Calculated properties

Formula; Symmetry; Functional; Atomic volume [A^3/atom]; measured
NiAs-type PtBi; P63/mmc; PBEsol; 22.6; volume = 22.13 Å³/atom (diffraction)